Simulation summary

Crystal & Space group & System & Method & Calculated band gap [eV] & expt. \\
\hline
tetragonal SnAlAgTe4 & I-4, No. 82 & - & HSE12s & 1.3 & - \\
trigonal Sn2Ag2Sr3P4 & P-3m1, No. 164 & - & HSEsol & 0.0 & - \\
triclinic BeMgCsF5 & P1, No. 1 & - & HSE06 & 8.2 & - \\
CaCuN & P42/mmc & - & sX-LDA & 1.7 & - \\
tetragonal Ga5SbAs4 & I-4m2, No. 119 & - & HSE06 & 0.9 & - \\
orthorhombic GaInS3 & Cmc21, No. 36 & -3% uniaxial strain parallel to [100] & HSE06+D3(BJ) & 3.0 & unstrained GaInS3 (P61): band gap = 2.73 eV (imaging spectroscopic ellipsometry) \\
orthorhombic LuSBr & Pmmn, No. 59 & lattice parameters set to TbSBr values & HSE06 & 4.0 & - \\
rhombohedral Ga4InP2As3 & R3m, No. 160 & +1.2% biaxial strain parallel to (0001) & HSE06 & 1.3 & - \\
Ti2Ta3WC3 & P3m1 & - & SOGGA & 0.0 & - \\
rhombohedral NbCs3SeTe3 & R3m, No. 160 & - & r2SCAN & 1.7 & - \\
orthorhombic SnCa2O4 & Pbam, No. 55 & -3% biaxial strain parallel to (001) & HSE06 & 4.5 & unstrained SnCa2O4 (Pbam): band gap = 5.05 eV \\
Sc6Bi2SbS3 & C2/m & -1.6% uniaxial strain along [010] & HSE06 & 0.0 & - \\
tetragonal BiZn2Sr2SbF2 & P4mm, No. 99 & - & HSE12s & 0.5 & - \\
tetragonal Ti3VC4 & I4/mmm, No. 139 & - & rev-vdW-DF2 & 0.0 & - \\
trigonal HfSn4S4Se6 & P3m1, No. 156 & - & SCAN & 0.9 & - \\
KPS3 & Immm & - & HSE06 & 2.7 & - \\
Hg2PI2 & P-1 & - & rev-vdW-DF2 & 1.4 & - \\
CdZn4Te5 & R3m & - & revPBE0+SOC & 2.3 & - \\
orthorhombic NbRb2SeBr3Cl2 & Fmm2, No. 42 & - & HISS & 2.8 & - \\
monoclinic Ga2InTe2Se & Cm, No. 8 & -1.5% biaxial strain parallel to (001) & HISS+SOC & 1.8 & - \\
hexagonal Cd3MgB8 & P6/mmm, No. 191 & - & r²SCAN+D4 & 0.0 & - \\
rhombohedral GeCrTe3 & R-3, No. 148 & - & optB88-vdW & 0.4 & band gap = 0.6 eV (indirect, approximate) \\
trigonal SnTiZrS6 & P3m1, No. 156 & lattice parameters set to ZrTiSnSe6 values & r²SCAN+D3(BJ) & 0.7 & - \\
orthorhombic Lu2BaO4 & Cmcm, No. 63 & - & HSE06 & 4.4 & - \\
La3SnN & Imm2 & - & HSE06 & 0.0 & - \\
monoclinic SnCa2GeSe4 & P2/m, No. 10 & - & B3LYP & 2.0 & - \\
monoclinic RuPSe & P21/c, No. 14 & under 3 GPa pressure & HSE06 & 1.0 & - \\
tetragonal SiGe7 & P-4m2, No. 115 & - & HSE12 & 1.1 & - \\
hexagonal GaSc4C2Sb & P-6m2, No. 187 & lattice parameters set to Sc4SnC2Sb values & r²SCAN+D3(BJ)-ATM+SOC & 0.0 & - \\
BeTe & F-43m & +1.5% biaxial strain in the (111) plane, other dimensions held & r2SCAN & 2.4 & unstrained BeTe (F-43m): band gap = 2.8 eV \\
orthorhombic GaIn2Ru6Hf3 & Immm, No. 71 & - & HSE06 & 0.0 & - \\
rhombohedral GaScY2N4 & R3m, No. 160 & - & HSE06 & 1.6 & - \\